First-principles data

formula; space group; system; measured; method; remark; result
ordered NaInS1.5Te0.5; C2, No. 5; -; -; DFT-r2SCAN; -; formation energy from the elements -0.99 eV per atom
MgAgSe2O6; C2/m, No. 12; +2.4% uniaxial strain along [100], other dimensions held; -; SCAN; -; theoretical energy gap 0.00 eV
Ca2AlAsO6; Fm-3m, No. 225; -; -; AFQMC; -; atomisation energy per atom 5.417 eV per atom
Nb2FePtSn2; I-42d, No. 122; +1.5% biaxial strain in the (100) plane; -; DFT-HSE06; -; "unit cell dimension c 12.24 Å; calculated density 9.859 g/cm^3; mean nearest-neighbour (NN) spacing 2.603 Å; smallest first-neighbour distance of tin 2.607 Å; longest Sn bond length in the first coordination shell 3.279 Å; out-of-plane strain ε⊥ for the (100) orientation -1.197 %"
ordered K0.5Na0.5MgBi; P4mm, No. 99; -; -; DFT-PBEsol; -; formation energy from the elements -0.45 eV per atom
delta′-Ti2N; I4_1/amd, No. 141; -; -; DFT (LDA); -; lowest zone-center optical phonon frequency (negative if imaginary) 221.6 1/cm
Pb3Zn2SeTe4; R3m, No. 160; -; -; DFT-PBEsol; -; formation energy from the elements -0.29 eV per atom
TiRh2Al; Fm-3m; -; -; DFT-PBEsol; -; V/N 13.8 A^3/atom
ordered ZnS0.4Se0.4Te0.2; I-4m2, No. 119; -; -; DFT-PBEsol; without LO-TO splitting; top zone-centre optical mode 301 1/cm
fluorite-type BaBr2; Fm-3m, No. 225; -; -; DFT-r2SCAN; -; "lowest zone-center optical phonon frequency (negative if imaginary) 94.55 1/cm; lattice thermal conductivity at 300 K, averaged over x, y and z 1.922 W m⁻¹ K⁻¹; κl,avg (300 K, no isotope scattering) 1.928 W m⁻¹ K⁻¹"
LaCoPoO6; P312, No. 149; -; -; DFT-HSE06; -; theoretical minimum vertical band gap 3.159 eV
ordered Ta1.5Nb0.5W; P4/mmm, No. 123; -; -; DFT (LDA); -; formation energy from the elements -0.06 eV per atom
AuRhO2; P6_3/mmc, No. 194; -; -; DFT (LDA); -; B0 213 GPa
Co4N; Pm-3m; -2% uniaxial strain along [111]; Co4N (Pm-3m): ordered moment 1.48 μB (film, for Co, 300 K, XMCD); rSCAN; -; "density of electronic states g(E) within roughly 0.2 eV on either side of the Fermi level 0.918 states/eV per atom; spin polarization near the Fermi level -77.99 %; max. atomic spin moment ms 2.074 μB"
ordered In0.25Al0.75P0.25As0.75; Pmm2, No. 25; -1% uniaxial strain along [010]; -; r2SCAN+D3(BJ)-ATM; without LO-TO splitting; top zone-centre optical mode 428 1/cm
RbIn2TlSe4; P-6m2, No. 187; -2% biaxial strain in the (10-10) plane; -; DFT-r2SCAN; -; V/N 27.4 A^3/atom
K3ClBr2; P-3m1, No. 164; -; -; DD-RSH-CAM; -; theoretical minimum vertical band gap 7.960 eV
ordered Hf0.5Ti0.5Cu2In; P4/mmm, No. 123; -; -; DFT-r2SCAN; -; "basal-plane ρe-ph at 300 K 17.61 μΩ·cm; c-axis electron-phonon resistivity at 300 K 16.47 μΩ·cm; electron-phonon coupling parameter 0.291; electron MFP at 300 K 7.754 nm"
Hg7S2Se3Te2; R3m; -; -; r2SCAN+rVV10; -; formation energy from the elements -0.19 eV per atom
Au2CdSnS4; I-42m, No. 121; -; -; HISS; -; theoretical energy gap 0.78 eV
Cu10AgAu; C2/m, No. 12; -; -; N12; -; V/N 12.6 A^3/atom
layered LiNbO2; -; -1% uniaxial strain along [11-20]; unstrained LiNbO2 (P63/mmc): volume 9.66 Å³/atom (diffraction); r2SCAN+D3(BJ)-ATM; -; V/N 9.4 A^3/atom
CsNa2BiBr6; R3; +2.4% biaxial strain in the (0001) plane; -; r2SCANh; -; theoretical energy gap 4.41 eV
In4N2PAs; Pm; +6.75% shear strain between [010] and [001]; -; DFT-PBEsol; without LO-TO splitting; top zone-centre optical mode 492 1/cm
ordered GaAs0.8P0.2; Imm2, No. 44; -; -; DFT-PBEsol; without LO-TO splitting; top zone-centre optical mode 353 1/cm
YBiO3; R-3, No. 148; at 2 GPa; YBiO3 (defective fluorite-type cubic, Fm-3m): smallest direct gap 3.6 eV (film, spectroscopic ellipsometry and optical transmission); r2SCANh; -; theoretical energy gap 3.74 eV
Cu2HgSnSe2Te2; C2, No. 5; -; -; PET-OMAD-S (machine-learned potential); -; "GH 17.90 GPa; isotropic Young's modulus in the Voigt–Reuss–Hill (VRH) scheme 48.30 GPa; ν_VRH 0.349; aggregate compressional wave velocity VP 3.402 km/s; transverse acoustic velocity vT in polycrystalline form 1.638 km/s; Debye temperature from elastic constants 183.3 K"
CsOsF6; R-3m, No. 166; -; -; HISS; -; net spin moment 0.38 μB/atom
TaW2Ru2; I4/mmm, No. 139; -; -; DFT-PBEsol; -; "ρλ figure of merit for basal-plane transport 7.538 10⁻¹⁶ Ω m²; ρ × λ parallel to the c axis 15.56 10⁻¹⁶ Ω m²; ν_VRH 0.386; aggregate compressional wave velocity VP 4.687 km/s; transverse acoustic velocity vT in polycrystalline form 2.022 km/s; Debye temperature from elastic constants 273.2 K"
LaPdSi; P-6m2, No. 187; +2.4% uniaxial strain along [1-100]; -; DFT-r2SCAN; without LO-TO splitting; top zone-centre optical mode 293 1/cm
Li3AgCl4; R3m; +1% biaxial strain in the (0001) plane; -; GW (G0W0@HSE06); -; theoretical minimum vertical band gap 5.543 eV
CdHgTe2; R3m; -; -; DFT-r2SCAN; -; V/N 35.4 A^3/atom